First-principles data

Task: estimate the GGA-PBEsol result for 3R β-CuCNS.
Answer: average volume per atom 16.6 A^3/atom
Measurements on CuCNS (Pbca) find a volume of 16.53 Å³/atom (diffraction).

Q: What does AM05 give for tetragonal ordered ScNbSn0.75Ge0.25 in No. 107?
A: The calculated band-gap energy is 0.00 eV.

Q: What does HSE06+D3(BJ) give for monoclinic CoAsO4 in No. 12 (remark: doubtful)?
A: The hole eff. mass (directional harmonic avg.) is 2.762 m_0.

Task: estimate the GGA-PBEsol result for tetragonal KP3 in No. 140 (remark: doubtful).
Answer: relative permittivity εr (electronic contribution, averaged over directions) 6.799 and long-wavelength refractive index n∞ averaged over polarisation directions 2.608

Q: What does MS1 give for tetragonal KCuGaBO4 in No. 82?
A: The average volume per atom is 11.0 A^3/atom.

Task: estimate the HSE result for CaVZnF6 in P312.
Answer: lowest zone-center optical phonon frequency (negative if imaginary) 124.3 cm⁻¹

Task: estimate the r²SCAN result for rhombohedral Bi2AsS in No. 166.
Answer: C44 26.93 GPa

Task: estimate the GGA-PBEsol result for tetragonal FeInAl2 in No. 139.
Answer: N(E) within ~0.2 eV of EF 0.673 states/eV per atom, ⟨vF⟩ 2.862 10⁵ m/s, spin polarization around the Fermi energy -36.92 %, GH 39.37 GPa, VRH Young's modulus 106.4 GPa and C11 159.3 GPa